{"formula": "tetragonal ordered Ba₀.₈Ca₀.₂O", "sg": "I4/m, #87", "xc": "DFT (r2SCAN)", "V/N [Å3/atom]": 19.8}
{"formula": "tetragonal BaSrSb", "sg": "P4/nmm, #129", "xc": "DFT (PBEsol)", "V/N [Å3/atom]": 38.6}
{"formula": "trigonal SnPtS₂Se₂", "sg": "P-3m1, #164", "case": "-2% biaxial strain in the (0001) plane", "xc": "r²SCAN+rVV10", "V/N [Å3/atom]": 22.3}
{"formula": "rhombohedral barium hexafluoroiridate(IV) (BaIrF₆)", "sg": "R-3m, #166", "case": "+1.5% biaxial strain in the (11-20) plane", "expt.": "unstrained BaIrF6 (R-3): volume = 14.38 Å³/atom (293 K, diffraction)", "xc": "SevenNet-l3i5 (machine-learned potential)", "V/N [Å3/atom]": 15.8}
{"formula": "tetragonal B₂NP", "sg": "P-4m2, #115", "case": "at 4 GPa", "xc": "hybrid DFT (HSE06)", "V/N [Å3/atom]": 8.4}
{"formula": "MoSi5C6", "sg": "P3m1", "xc": "MS-PBEl", "V/N [Å3/atom]": 10.9}
{"formula": "orthorhombic Ta₂MnVPt₄", "sg": "Cmmm, #65", "xc": "DFT (r2SCAN)", "V/N [Å3/atom]": 15.2}
{"formula": "Sc3Sb2Se", "sg": "P-3m1", "xc": "PET-OMat-S (machine-learned potential)", "V/N [Å3/atom]": 23.9}
{"formula": "trigonal ordered Sn₀.₅Ge₀.₅", "sg": "P3m1, #156", "case": "+0.75% biaxial strain in the (11-20) plane", "xc": "GFN1-xTB (tight binding)", "V/N [Å3/atom]": 28.5}
{"formula": "trigonal TaZr₃Ti₂N₆", "sg": "P-3m1, #164", "xc": "DFT (PBEsol)", "V/N [Å3/atom]": 10.7}
{"formula": "rhombohedral ordered AlP₀.₈Sb₀.₂", "sg": "R3m, #160", "xc": "DFT (r2SCAN)", "V/N [Å3/atom]": 22.1}
{"formula": "RbBe2F5", "sg": "C2", "expt.": "RbBe2F5 (P1): volume = 14.31 Å³/atom (diffraction)", "xc": "PBEsol+D3(BJ)", "V/N [Å3/atom]": 13.6}
{"formula": "trigonal InGaTe", "sg": "P3m1, #156", "case": "-2% uniaxial strain along [0001]", "xc": "vdW-DF3-opt2", "V/N [Å3/atom]": 28.0}
{"formula": "tetragonal TaNb₂W₃", "sg": "P4/mmm, #123", "xc": "HISS+SOC", "V/N [Å3/atom]": 16.7}
{"formula": "cubic MgTiFe₄", "sg": "F-43m, #216", "xc": "PET-OMat-S (machine-learned potential)", "V/N [Å3/atom]": 12.9}
{"formula": "tetragonal SrScIn", "sg": "P4/nmm, #129", "xc": "DFT (PBEsol)", "V/N [Å3/atom]": 31.1}